Computed values

Task: estimate the optB88-vdW result for Zn3Al5 [#10] (using the Cd3Al5 cell parameters) (remark: doubtful).
Answer: density of states within about 0.2 eV of the Fermi level 0.398 states/eV per atom

Task: estimate the GGA-PBEsol result for molybdenum tetraboride [#71] (+1% equibiaxial strain in (001)).
Answer: density of states within about 0.2 eV of the Fermi level 0.086 states/eV per atom, energy relative to the unstrained cell 3.320 meV/atom and mean in-plane stress, positive in tension 6.354 GPa

Q: What does GGA-PBE give for Ti3BC2 [#139] (at p = 16 GPa)?
A: The density of states within about 0.2 eV of the Fermi level is 0.266 states/eV per atom.

Q: What does r²SCAN give for Nb4AsP3 [#25] (-2% equibiaxial strain in (001))?
A: The density of states within about 0.2 eV of the Fermi level is 0.150 states/eV per atom, the energy relative to the unstrained cell is 15.89 meV/atom and the mean in-plane stress, positive in tension is -7.684 GPa.

Task: estimate the RPBE result for Ti4FeIr2Co [#166].
Answer: density of states within about 0.2 eV of the Fermi level 0.616 states/eV per atom, spin polarisation near the Fermi level 49.57 % and largest spin moment on one atom 1.328 μB

Q: What does WC give for Zr4PtZn [#12] (under uniaxial strain of +3% in the [100] direction)?
A: The density of states within about 0.2 eV of the Fermi level is 0.711 states/eV per atom.

Q: What does SCAN give for zirconium monoarsenide [#225]?
A: The density of states within about 0.2 eV of the Fermi level is 0.485 states/eV per atom and the mean Fermi velocity is 7.617 10⁵ m/s.

Task: estimate the GGA-PBE result for Hf3BC2 [#139] (at p = 4 GPa).
Answer: density of states within about 0.2 eV of the Fermi level 0.265 states/eV per atom

Task: estimate the rVV10 result for Ge2V2Te5 [#164] (-1.5% equibiaxial strain in (0001)).
Answer: density of states within about 0.2 eV of the Fermi level 0.866 states/eV per atom, spin polarisation near the Fermi level 95.30 %, largest spin moment on one atom 2.005 μB, energy relative to the unstrained cell 2.983 meV/atom and mean in-plane stress, positive in tension -1.039 GPa

Task: estimate the GGA-PBEsol result for HfTa2Nb2N5 [#107] ((001) biaxial strain, ε∥ = +1.6%, ε⊥ = 0) (remark: doubtful).
Answer: density of states within about 0.2 eV of the Fermi level 0.386 states/eV per atom and energy relative to the unstrained cell 14.19 meV/atom

Task: estimate the GGA-PBE result for copper.
Answer: density of states within about 0.2 eV of the Fermi level 0.304 states/eV per atom, mean Fermi velocity 10.89 10⁵ m/s, shear modulus (Hill average) 50.63 GPa, Young's modulus (Hill average) 135.7 GPa, elastic constant C11 176.6 GPa and elastic constant C44 78.79 GPa
As measured, it has a shear modulus of 44.1 GPa (291 K), a Young's modulus of 129.8 GPa (isotropic), a C11 of 169 GPa and a C44 of 75.3 GPa.

Task: estimate the GGA-PBE result for NiCu4Al5 [#12].
Answer: density of states within about 0.2 eV of the Fermi level 0.247 states/eV per atom

Q: What does WC give for MgLu [#221] (using the MgLa cell parameters)?
A: The density of states within about 0.2 eV of the Fermi level is 1.129 states/eV per atom and the mean Fermi velocity is 4.120 10⁵ m/s.

Task: estimate the GGA-PBEsol result for V [Im-3m].
Answer: density of states within about 0.2 eV of the Fermi level 1.732 states/eV per atom and mean Fermi velocity 4.037 10⁵ m/s

Task: estimate the rSCAN result for NaCl-type aluminium arsenide.
Answer: density of states within about 0.2 eV of the Fermi level 0.355 states/eV per atom, mean Fermi velocity 7.285 10⁵ m/s and energy relative to the zinc blende structure 370.1 meV/atom

Q: What does r²SCAN give for InBBi2 [#160]?
A: The density of states within about 0.2 eV of the Fermi level is 0.497 states/eV per atom and the mean Fermi velocity is 6.619 10⁵ m/s.

Q: What does DFT-LDA give for GdLaPd4 [F-43m] (+2% biaxial strain in the (001) plane) (remark: doubtful)?
A: The density of states within about 0.2 eV of the Fermi level is 0.553 states/eV per atom and the spin polarisation near the Fermi level is -42.99 %.

Task: estimate the optB88-vdW result for Sc3W3As2 [#38] (at p = 2 GPa).
Answer: density of states within about 0.2 eV of the Fermi level 0.842 states/eV per atom

Q: What does GGA-PBEsol give for CaGa2 [P63/mmc] (+2% biaxial strain in the (0001) plane)?
A: The density of states within about 0.2 eV of the Fermi level is 0.141 states/eV per atom, the energy relative to the unstrained cell is 6.709 meV/atom and the mean in-plane stress, positive in tension is 2.583 GPa.

Task: estimate the GGA-PBE result for RhCu3 [#65] (+1.5% equibiaxial strain in (001)).
Answer: density of states within about 0.2 eV of the Fermi level 0.766 states/eV per atom, mean Fermi velocity 3.694 10⁵ m/s and energy relative to the unstrained cell 3.528 meV/atom

Q: What does GGA-PBEsol give for dhcp Pd [P63/mmc] (started as P63/mmc)?
A: The density of states within about 0.2 eV of the Fermi level is 2.142 states/eV per atom, the mean Fermi velocity is 2.377 10⁵ m/s and the energy relative to the fcc structure is 12.91 meV/atom.

Q: What does GGA-PBE give for In3N2As [Imm2] (+2% biaxial strain in the (001) plane, other dimensions held)?
A: The density of states within about 0.2 eV of the Fermi level is 0.086 states/eV per atom.

Task: estimate the GGA-PBE result for CdRuPAs [#160].
Answer: density of states within about 0.2 eV of the Fermi level 0.713 states/eV per atom and mean Fermi velocity 4.142 10⁵ m/s

Q: What does LDA (VWN) give for PbGe [F-43m] (on the lattice of SnGe)?
A: The density of states within about 0.2 eV of the Fermi level is 0.133 states/eV per atom.

Q: What does revPBE give for Ru3Ni3P4 [#25] (under uniaxial strain of +1.6% in the [001] direction)?
A: The density of states within about 0.2 eV of the Fermi level is 0.557 states/eV per atom.

Q: What does GGA-PBEsol give for B2 NiMn [Pm-3m]?
A: The density of states within about 0.2 eV of the Fermi level is 0.778 states/eV per atom, the spin polarisation near the Fermi level is -65.11 % and the largest spin moment on one atom is 3.419 μB.

Task: estimate the GFN1-xTB (tight binding) result for corundum-type dititanium trioxide [#167] (under uniaxial strain of +0.5% in the [0001] direction).
Answer: density of states within about 0.2 eV of the Fermi level 1.811 states/eV per atom, energy relative to the unstrained cell 0.213 meV/atom and uniaxial stress, positive in tension 0.706 GPa

Q: What does GGA-PBE give for Mo2Ga [P63/mmc]?
A: The density of states within about 0.2 eV of the Fermi level is 0.863 states/eV per atom, the Drude plasma energy (mean over directions) is 4.402 eV, the Drude plasma energy (in the basal plane) is 4.655 eV, the Drude plasma energy (along c) is 3.848 eV, the resistivity times mean free path, ρλ (mean over directions) is 9.871 10⁻¹⁶ Ω m² and the resistivity times mean free path, ρλ (in the basal plane) is 8.560 10⁻¹⁶ Ω m².

Q: What does TPSS give for TiTaSi2 [#25]?
A: The density of states within about 0.2 eV of the Fermi level is 0.537 states/eV per atom.

Q: What does DFT-LDA give for tetranickel nitride [#221] (-1% equibiaxial strain in (110))?
A: The density of states within about 0.2 eV of the Fermi level is 1.533 states/eV per atom, the spin polarisation near the Fermi level is -31.02 %, the largest spin moment on one atom is 0.549 μB, the energy relative to the unstrained cell is 1.948 meV/atom and the mean in-plane stress, positive in tension is -3.092 GPa.

Q: What does r²SCAN give for PtPdGeSi [#11]?
A: The density of states within about 0.2 eV of the Fermi level is 0.263 states/eV per atom.

Q: What does TPSS give for C1b NiMnSb?
A: The density of states within about 0.2 eV of the Fermi level is 0.236 states/eV per atom, the mean Fermi velocity is 8.353 10⁵ m/s, the spin polarisation near the Fermi level is 94.98 % and the largest spin moment on one atom is 3.690 μB.
When it is measured, the ordered moment is 3.85 μB (for Mn, XMCD sum rules).